Computed values

At the SevenNet-l3i5 (machine-learned potential) level, barium calcium titanium oxide (BaCaTi2O6) (Pm, no. 6) (remark: doubtful) shows a volume of 13 Å³ per atom. At the rSCAN level, Li2MnTa3O8 (R3m) (+1% uniaxial strain along [0001]) shows a net moment of 0.3 μB per atom. According to PBE, LaFe2GaSn2 (P21/m) has a net moment of 0.0 μB per atom. At the PBEsol level, ScVMo2 (P2/m) (+1.5% biaxial strain in the (010) plane) shows a density of states within about 0.2 eV of the Fermi level of 0.993 states/eV per atom, a mean Fermi velocity of 3.795 10⁵ m/s, an energy relative to the unstrained cell of 4.339 meV/atom and a mean in-plane stress, positive in tension of 2.903 GPa. At the PBE level, aluminum scandium oxide (AlSc3O6) (R3, no. 146) (remark: doubtful) shows a hole mass (harmonic mean over directions) of 1.436 m_e. According to LDA, lead zirconium titanium oxide (Pb3ZrTi2O9) (Pmm2, no. 25) (+0.75% [100] uniaxial strain) has a volume of 13 Å³ per atom. At the PBE level, SrYCo14Ni3 (R3m) shows a largest spin moment on one atom of 1.720 μB. According to optB88-vdW, strontium titanium niobium oxide (Sr2TiNbO6) (P4/mmm, no. 123) has a calculated band gap of 0.0 eV. At the r²SCAN level, hexagonal CsMnF3 (P63/mmc) shows a largest spin moment on one atom of 4.610 μB. Experimentally, CsMnF3 (Pm-3m) has an ordered moment of 4.77 μB (for Mn, 10 K, neutron powder diffraction). According to PBEsol, PbCdSeTe (R3m, no. 160) (-1.5% [11-20] uniaxial strain) has an energy relative to the unstrained cell of 1.047 meV/atom and a uniaxial stress, positive in tension of -0.789 GPa. At the PBEsol level, intermetallic W4Cr (R-3m, no. 166) ((11-20) in-plane biaxial strain of -3%, no out-of-plane cell relaxation) shows a density of states within about 0.2 eV of the Fermi level of 0.541 states/eV per atom, an energy relative to the unstrained cell of 65.62 meV/atom and a mean in-plane stress, positive in tension of -25.11 GPa. According to PBE0, CsBr (Pm-3m) (on the lattice of TlBr) has a calculated smallest direct gap of 7.261 eV. In experiments on unstrained CsBr (CsCl type, Pm-3m), the band gap is 7.3 eV (mostly low-temperature values). According to PBE, GaBP2 (R3m) (+1% uniaxial strain along [0001]) has a volume of 16 Å³ per atom. According to MACE-MPA-0 (machine-learned potential), NbCrCN (P3m1, no. 156) (remark: without LO-TO splitting) has a top optical phonon of 440 cm⁻¹. At the Stillinger-Weber (force field) level, Hg7SSe6 (Imm2, no. 44) shows a lowest optical phonon at the zone centre (negative if imaginary) of 28.63 cm⁻¹. According to HSEsol, a sheet of MoSSe (remark: doubtful) has an electron affinity of 3.5 eV. At the PET-OMat-S (machine-learned potential) level, NiAuSn6Bi2 (P2) (remark: without LO-TO splitting) shows a top optical phonon of 161 cm⁻¹. According to r²SCAN, Al3NPAs (P3m1) (remark: without LO-TO splitting) has a top optical phonon of 683 cm⁻¹. According to HSE06, lithium aluminum hafnium oxide (LiAlHf2O6) (Pmm2, no. 25) (using the LiAlTi2O6 cell parameters) has a calculated band gap of 4.4 eV. At the HSE06@PBE level, cubic hafnium oxide (Fm-3m, no. 225) shows a calculated band gap of 5.6 eV. In the lab, HfO2 (phase not stated) shows a band gap of 5.65 eV (300 K). According to PBEsol, spinel magnesium chromite (-2.4% [111] uniaxial strain) (remark: not the ground state) has a hole mass (harmonic mean over directions) of 3.523 m_e, a largest spin moment on one atom of 2.835 μB, an energy relative to the unstrained cell of 4.740 meV/atom and a uniaxial stress, positive in tension of -5.899 GPa. In experiments on unstrained MgCr2O4 (spinel, Fd-3m), the ordered moment is 2.2 μB (for Cr). According to rev-vdW-DF2, manganese iron selenide (MnFeSe2) (P-4m2, no. 115) has a volume of 18 Å³ per atom. At the PBEsol level, HfV3O8 (Immm) shows a density of states within about 0.4 eV of the Fermi level of 0.471 states/eV per atom, a spin polarisation near the Fermi level of 94.75 % and a largest spin moment on one atom of 1.035 μB. According to PBEsol, Sn3Ge3N8 (Pm, no. 6) has a shortest distance from Ge to its first shell of neighbours of 1.829 Å and a longest distance from Ge to its first shell of neighbours of 1.907 Å. According to PBEsol, calcium zinc oxide (CaZnO2) (P-4m2, no. 115) (under biaxial strain of -1.5% in the (001) plane) has a strain normal to the (001) plane of 4.875 %. According to PET-MAD-S 1.6 (machine-learned potential), rock-salt TiN (Fm-3m) (+1.6% uniaxial strain along [001], other dimensions held) has an energy relative to the unstrained cell of 3.727 meV/atom and a uniaxial stress, positive in tension of 7.786 GPa. According to GFN1-xTB (tight binding), SnSi5 (I-4m2) (on the lattice of GeSi5) has a lowest optical phonon at the zone centre (negative if imaginary) of 52.61 cm⁻¹. According to PBEsol, rutile ruthenium dioxide (-1% [001] uniaxial strain) has a lattice constant a of 4.483 Å, a lattice constant c of 3.061 Å, a density of 7.183 g/cm³, a mean distance to the nearest neighbour of 1.934 Å, a shortest distance from O to its first shell of neighbours of 1.934 Å and a longest distance from O to its first shell of neighbours of 1.967 Å. In experiments on unstrained RuO2 (rutile, P42/mnm), the density is 6.97 g/cm³. In experiments on unstrained RuO2 (tetragonal, P42/mnm), a = 4.51, c = 3.11 Å. According to MACE-MPA-0 (machine-learned potential), platinum nickel germanide (PtNiGe2) (Pmc2_1, no. 26) (under biaxial strain of +2.4% in the (001) plane) has a volume of 16 Å³ per atom. At the MACE-MPA-0 (machine-learned potential) level, gallium aluminum oxide (GaAlO3) (Cm, no. 8) (under biaxial strain of +0.75% in the (100) plane) shows a volume of 10 Å³ per atom. According to PBE, tin silicide (SnSi2) (I4/mmm, no. 139) has a density of 4.903 g/cm³, a mean distance to the nearest neighbour of 2.681 Å, a lattice constant a of 3.378 Å, a lattice constant c of 10.38 Å and a shortest distance from Sn to another atom of 2.999 Å. At the PBE level, CuAu-ordered GaAlN2 (P-4m2, no. 115) shows a calculated smallest direct gap of 2.655 eV.